Computed values

[PBEsol] C15 V₂Zr in Fd3̄m: density of states within about 0.2 eV of the Fermi level = 1.858 states/eV per atom, shear modulus (Hill average) = 13.90 GPa, Young's modulus (Hill average) = 40.46 GPa, elastic constant C11 = 176.0 GPa, elastic constant C12 = 139.3 GPa, elastic constant C44 = 11.53 GPa [observed: Young's modulus = 54.5 GPa (resonant ultrasound spectroscopy)]
[LAK] gamma-CuTi in P4/nmm: density of states within about 0.2 eV of the Fermi level = 0.530 states/eV per atom, mean Fermi velocity = 3.937 10⁵ m/s
[SCAN] Ga₂Sr in P6/mmm: density of states within about 0.2 eV of the Fermi level = 0.408 states/eV per atom, mean Fermi velocity = 5.760 10⁵ m/s
[PBEsol] IrO2 in P42/mnm, at 3 GPa: density of states within about 0.2 eV of the Fermi level = 0.460 states/eV per atom, Drude plasma energy (mean over directions) = 3.999 eV, Drude plasma energy (in the basal plane) = 4.316 eV, Drude plasma energy (along c) = 3.275 eV, resistivity times mean free path, ρλ (mean over directions) = 11.73 10⁻¹⁶ Ω m², resistivity times mean free path, ρλ (in the basal plane) = 10.49 10⁻¹⁶ Ω m²
[PBE] Pd3Cu3Sn2 in P-6m2, on the lattice of Ni3Cu3Sn2: density of states within about 0.2 eV of the Fermi level = 0.391 states/eV per atom
[MS2] A15 SnV₃ in Pm3̄n: density of states within about 0.2 eV of the Fermi level = 1.307 states/eV per atom
[PBEsol] CuGaTi₂ in I4/mmm, in the Ti₂CuAl lattice: density of states within about 0.2 eV of the Fermi level = 1.150 states/eV per atom, mean Fermi velocity = 3.422 10⁵ m/s, largest spin moment on one atom = 0.000 μB, Drude plasma energy (mean over directions) = 5.320 eV, Drude plasma energy (in the basal plane) = 5.765 eV, Drude plasma energy (along c) = 4.294 eV
[LDA] Heusler AlHfNi₂ in Fm3̄m: density of states within about 0.2 eV of the Fermi level = 0.698 states/eV per atom, mean Fermi velocity = 4.001 10⁵ m/s